Calculated properties

1. KGaS2 [C2/c]: DFT-r2SCAN (remark: without LO-TO splitting) highest-frequency Γ mode without LO–TO splitting 394 cm^-1
2. Tl3NbSe4 [I-43m]: r2SCAN+rVV10 (remark: without LO-TO splitting) highest-frequency Γ mode without LO–TO splitting 314 cm^-1
3. MnCrF5 [C2/c]: r2SCAN+U (remark: without LO-TO splitting) highest-frequency Γ mode without LO–TO splitting 625 cm^-1
4. Rb2IrF6 [P-3m1]: DFT-r2SCAN (remark: without LO-TO splitting) highest-frequency Γ mode without LO–TO splitting 600 cm^-1
5. MnV(PO4)2F2 [P-1]: r2SCAN+U (remark: without LO-TO splitting) highest-frequency Γ mode without LO–TO splitting 1121 cm^-1
6. h-boron nitride: r2SCAN+rVV10 (remark: without LO-TO splitting) highest-frequency Γ mode without LO–TO splitting 1376 cm^-1; vs experimental value: highest zone-centre phonon = 1367 cm⁻¹ (hexagonal, AA' stacking, infrared spectroscopy)
7. Al5C3N [P6_3mc]: DFT-r2SCAN (remark: without LO-TO splitting) highest-frequency Γ mode without LO–TO splitting 893 cm^-1; vs experimental value: highest zone-centre phonon = 855 cm⁻¹ (powder, Raman backscattering)
8. SrCaCrF7 [Pnma]: r2SCAN+U (remark: without LO-TO splitting) highest-frequency Γ mode without LO–TO splitting 606 cm^-1
9. AgInTe2 (silver indium ditelluride) [P-4m2]: r2SCAN+rVV10 (remark: without LO-TO splitting) highest-frequency Γ mode without LO–TO splitting 177 cm^-1; vs experimental value: AgInTe2 (I-42d): highest zone-centre phonon = 168 cm⁻¹ (far-infrared reflectivity)
10. LiBaP [P6_3/mmc]: r2SCAN+rVV10 (remark: without LO-TO splitting) highest-frequency Γ mode without LO–TO splitting 357 cm^-1
11. hexagonal barium cobaltate: r2SCAN+U (remark: has imaginary modes; without LO-TO splitting) highest-frequency Γ mode without LO–TO splitting 655 cm^-1
12. stannite-type CZGSe: DFT-r2SCAN (remark: without LO-TO splitting) highest-frequency Γ mode without LO–TO splitting 264 cm^-1
13. AgPSe2 [P212121]: r2SCAN+rVV10 (remark: without LO-TO splitting) highest-frequency Γ mode without LO–TO splitting 381 cm^-1
14. MgZn2N2 [P-3m1]: DFT-r2SCAN (remark: without LO-TO splitting) highest-frequency Γ mode without LO–TO splitting 448 cm^-1
15. Na8SnP4 [Fd-3m]: DFT-r2SCAN (remark: without LO-TO splitting) highest-frequency Γ mode without LO–TO splitting 299 cm^-1
16. ErTi2Ga4 [I4/mmm]: DFT-r2SCAN (remark: without LO-TO splitting) highest-frequency Γ mode without LO–TO splitting 284 cm^-1
17. CuMg6MnO8 [P4/mmm]: r2SCAN+U (remark: has imaginary modes; without LO-TO splitting) highest-frequency Γ mode without LO–TO splitting 609 cm^-1
18. Cs3InO3 [P2_1/c]: r2SCAN+rVV10 (remark: without LO-TO splitting) highest-frequency Γ mode without LO–TO splitting 570 cm^-1
19. ordered Ga0.75Al0.25P [P-43m]: DFT-r2SCAN (remark: without LO-TO splitting) highest-frequency Γ mode without LO–TO splitting 434 cm^-1
20. Gd2TiO5 [P2_1/c]: DFT-r2SCAN (remark: without LO-TO splitting) highest-frequency Γ mode without LO–TO splitting 830 cm^-1
21. Ta2Si (ditantalum silicide) [I4/mcm]: DFT-r2SCAN (remark: without LO-TO splitting) highest-frequency Γ mode without LO–TO splitting 436 cm^-1
22. MgZnTi2O6 [R3]: DFT-r2SCAN (remark: without LO-TO splitting) highest-frequency Γ mode without LO–TO splitting 710 cm^-1
23. C2H3InO5 [I-42d]: r2SCAN+rVV10 (remark: without LO-TO splitting) highest-frequency Γ mode without LO–TO splitting 3627 cm^-1
24. ordered InAs0.5P0.5 [I-42d]: r2SCAN+rVV10 (remark: without LO-TO splitting) highest-frequency Γ mode without LO–TO splitting 324 cm^-1